As measured, unstrained Au (Fm-3m) has a plasma energy of 9.06 eV (Drude fit to measured dielectric function). Within DFT (PBEsol), gold (under biaxial strain of +3% in the (110) plane) is found to have a near-Fermi-level density of states (DOS, window half-width ≈ 0.2 eV) of 0.289 states/eV per atom, an average electron speed at the Fermi level of 13.34 10⁵ m/s, a Drude plasma energy ħω_p averaged over directions of 8.818 eV, a directionally averaged resistivity–mean free path product of 8.530 10⁻¹⁶ Ω m² and a mean in-plane stress (negative in compression) of 5.795 GPa.

Al₂IrRh (space group P4/mmm) was studied in DFT (r2SCAN), where its near-Fermi-level density of states (DOS, window half-width ≈ 0.2 eV) equals 0.241 states/eV per atom, its average electron speed at the Fermi level equals 4.786 10⁵ m/s, its polycrystalline shear modulus in the Voigt-Reuss-Hill approximation equals 113.0 GPa, its VRH-averaged elastic modulus E equals 291.7 GPa, its C11 equals 356.1 GPa and its C12 equals 167.0 GPa.

AlMgSi (space group P4/nmm) (fixed NaAlSi cell) was studied in PBE+D3(BJ), where its near-Fermi-level density of states (DOS, window half-width ≈ 0.2 eV) equals 0.405 states/eV per atom.

In experiments on NbN (Fm-3m), the plasma energy is 10.6 eV (film, ellipsometry) and the plasma energy is 7.17 eV (film, 295 K, Drude-Lorentz fit to published optical spectra). Within DFT (r2SCAN), anti-NiAs-type niobium(III) nitride (P = 4 GPa) is found to have a near-Fermi-level density of states (DOS, window half-width ≈ 0.2 eV) of 0.171 states/eV per atom, an average electron speed at the Fermi level of 4.662 10⁵ m/s, a Drude plasma energy ħω_p averaged over directions of 3.143 eV, an in-plane Drude plasma frequency of 2.947 eV, a free-carrier plasma energy in the c direction of 3.502 eV and a directionally averaged resistivity–mean free path product of 24.78 10⁻¹⁶ Ω m².

Within DFT (r2SCAN), B2 AlIr (space group Pm-3m) (remark: doubtful) is found to have a near-Fermi-level density of states (DOS, window half-width ≈ 0.2 eV) of 0.214 states/eV per atom and an average electron speed at the Fermi level of 4.228 10⁵ m/s.

fluorite-type Ga₂Pt (under biaxial strain of -3% in the (110) plane, other dimensions fixed) was studied in DFT (PBE), where its near-Fermi-level density of states (DOS, window half-width ≈ 0.2 eV) equals 0.351 states/eV per atom, its average electron speed at the Fermi level equals 11.14 10⁵ m/s and its mean in-plane stress (negative in compression) equals -8.892 GPa.

Experiment gives TiC (Fm-3m) at ambient pressure a Young's modulus of 450 GPa (refractory fibre), a C11 of 500 GPa and a C44 of 178 GPa (single crystal, 298 K). Experiment gives TiC (NaCl structure, Fm-3m) at ambient pressure a C12 of 113 GPa. Experiment gives TiC (face centered cubic, Fm-3m) at ambient pressure a shear modulus of 186 GPa. rock salt titanium(IV) carbide (P = 12 GPa) was studied in DFT (PBEsol), where its near-Fermi-level density of states (DOS, window half-width ≈ 0.2 eV) equals 0.145 states/eV per atom, its polycrystalline shear modulus in the Voigt-Reuss-Hill approximation equals 208.7 GPa, its VRH-averaged elastic modulus E equals 513.1 GPa, its C11 equals 662.7 GPa, its C12 equals 142.2 GPa and its C44 equals 180.0 GPa.

Within revPBE, Sm-type elemental lithium is found to have a near-Fermi-level density of states (DOS, window half-width ≈ 0.2 eV) of 0.497 states/eV per atom and an average electron speed at the Fermi level of 7.807 10⁵ m/s.

Zn₅Sr (space group P6/mmm) (fixed SrAg₅ cell) was studied in DFT (r2SCAN), where its near-Fermi-level density of states (DOS, window half-width ≈ 0.2 eV) equals 0.408 states/eV per atom, its Drude plasma energy ħω_p averaged over directions equals 5.694 eV, its in-plane Drude plasma frequency equals 5.341 eV, its free-carrier plasma energy in the c direction equals 6.340 eV, its directionally averaged resistivity–mean free path product equals 13.41 10⁻¹⁶ Ω m² and its in-plane ρλ product equals 14.34 10⁻¹⁶ Ω m².

Experimentally, unstrained Ta (Im-3m) has a plasma energy of 7.2 eV (295 K, Drude fit) and a plasma energy of 6.2 eV. Within DFT (r2SCAN), bcc elemental tantalum (under biaxial strain of +3% in the (001) plane) is found to have a near-Fermi-level density of states (DOS, window half-width ≈ 0.2 eV) of 1.331 states/eV per atom, an average electron speed at the Fermi level of 5.677 10⁵ m/s, a Drude plasma energy ħω_p averaged over directions of 8.473 eV, an in-plane Drude plasma frequency of 8.158 eV, a free-carrier plasma energy in the c direction of 9.070 eV and a directionally averaged resistivity–mean free path product of 4.509 10⁻¹⁶ Ω m².

Within rev-vdW-DF2, Ta₂ZrC₃ (space group P-3m1) is found to have a near-Fermi-level density of states (DOS, window half-width ≈ 0.2 eV) of 0.292 states/eV per atom.

YAg2 (space group I4/mmm) (on the lattice of ScAg2) was studied in DFT (PBEsol), where its near-Fermi-level density of states (DOS, window half-width ≈ 0.2 eV) equals 0.376 states/eV per atom and its average electron speed at the Fermi level equals 6.089 10⁵ m/s.